With PET-OMat-S+D3(BJ) (machine-learned potential), we obtain for In$_3$GaTeSe$_3$ [R3m] (-0.8% axial strain in the [11-20] direction) an average volume per atom of 29.3 Å3/atom.

With MACE-MPA-0 (machine-learned potential), we obtain for HfTi$_3$Si$_2$C$_6$ [P3m1] (+1.6% axial strain in the [11-20] direction) an average volume per atom of 12.7 Å3/atom.

With PBEsol, we obtain for beta-MnB (udud magnetic order) an average volume per atom of 7.9 Å3/atom. When MnB (Pnma) is measured, the volume is 8.59 Å³/atom (300 K, diffraction).

Calculations on Al6NP4As [P3m1] (at 2 GPa) with HSE06 yield an average volume per atom of 18.7 Å3/atom.

With rVV10, we obtain for C$_7$H$_{16}$F$_3$NO$_3$S [P-1] (P = 1 GPa) (remark: doubtful: the cell isn't fully relaxed) an average volume per atom of 8.7 Å3/atom. In experiments on C7H16F3NO3S (P-1) at ambient pressure, the volume is 10.01 Å³/atom (173 K, diffraction).

Calculations on Sr$_4$CaCd [P4/mmm] with r²SCAN+D3(BJ) yield an average volume per atom of 45.1 Å3/atom.

With r2SCAN, we obtain for MoIr$_2$ [P6/mmm] an average volume per atom of 14.9 Å3/atom.

With PBEsol, we obtain for OsTlBr$_6$ [R-3m] (+1.5% axial strain in the [11-20] direction) an average volume per atom of 29.8 Å3/atom.

With rev-vdW-DF2, we obtain for Mg$_2$MnCl$_6$ [C2/m] (ferromagnetic (110) planes stacked antiferromagnetically) an average volume per atom of 22.1 Å3/atom.

Calculations on MnF$_2$ [P4/nbm] with r2SCAN yield an average volume per atom of 11.5 Å3/atom. Experiment gives MnF2 (P42/mnm) a volume of 13.11 Å³/atom (diffraction).

With PET-OMat-S (machine-learned potential), we obtain for Ba$_4$CuAgAu$_2$O$_8$ [I4/mmm] (P = 5 GPa) an average volume per atom of 17.3 Å3/atom.

Calculations on Hf$_3$In$_2$ [R-3m] with r2SCAN yield an average volume per atom of 21.6 Å3/atom.

With PBEsol, we obtain for TaPt$_2$Pd [Pmmn] (ε$_{biax}$ = +1.6% in the (001) plane) an average volume per atom of 15.5 Å3/atom.

Calculations on HfSi$_3$S$_8$ [C2/m] with r2SCAN yield an average volume per atom of 18.2 Å3/atom.

With PBEsol, we obtain for PbZnSe$_2$ [I-42d] (remark: doubtful: it relaxed to a cell whose proportions differ from the given one's by over 8%) an average volume per atom of 25.6 Å3/atom.

Calculations on Pb2TiO4 [I4/mmm] with PET-MAD-S 1.6 (machine-learned potential) yield an average volume per atom of 14.0 Å3/atom.

With PBEsol, we obtain for Ta4Pd [I4/m] (at 2.5 GPa) an average volume per atom of 16.9 Å3/atom.

Calculations on Hg$_2$Cd$_2$S$_2$TeSe [Cm] (Cm ordered phase) with PET-OMAD-S (machine-learned potential) yield an average volume per atom of 28.1 Å3/atom.

With rigid-ion Morse (force field), we obtain for SnGe$_2$SiO$_8$ [Cmmm] (+1.6% axial strain in the [010] direction) an average volume per atom of 9.8 Å3/atom.

With PBEsol, we obtain for CoNi$_2$ [C2/m] an average volume per atom of 10.4 Å3/atom.

With r2SCAN, we obtain for ZnSnS [P3m1] an average volume per atom of 20.7 Å3/atom.

Calculations on Ni$_4$Cu$_3$ [I4/mmm] with r2SCAN yield an average volume per atom of 10.9 Å3/atom.

With PET-MAD-S 1.6 (machine-learned potential), we obtain for Mg$_2$CdZn$_2$Se$_5$ [I-4m2] (+2.4% axial strain in the [100] direction) an average volume per atom of 25.5 Å3/atom.

Calculations on CaMgCo2Si2 [P-3m1] (at 6 GPa) with r2SCAN yield an average volume per atom of 15.1 Å3/atom.

Calculations on ZrAgGe$_2$ [P4/nmm] with PET-MAD-S 1.6 (machine-learned potential) yield an average volume per atom of 18.1 Å3/atom.

With r2SCAN, we obtain for Ag2InAsSe4 [I-4] an average volume per atom of 28.1 Å3/atom.

With PET-OMat-S (machine-learned potential), we obtain for SrY4S5 [R-3m] an average volume per atom of 22.2 Å3/atom.

Calculations on WPt$_3$ [P4/mmm] with PBEsol yield an average volume per atom of 15.1 Å3/atom.

Calculations on CsGeSbI$_6$ [P-31m] with PBEsol yield an average volume per atom of 44.7 Å3/atom.

Calculations on Mo$_2$Ni$_3$Au$_3$ [Pmmn] with PBEsol yield an average volume per atom of 14.0 Å3/atom.

Calculations on Hf3Ti3CoSeS [P-6] (+1.6% biaxial strain in the (0001) plane) with r2SCAN yield an average volume per atom of 16.6 Å3/atom.

With optB88-vdW, we obtain for La$_2$S$_2$Se [R-3m] an average volume per atom of 30.9 Å3/atom.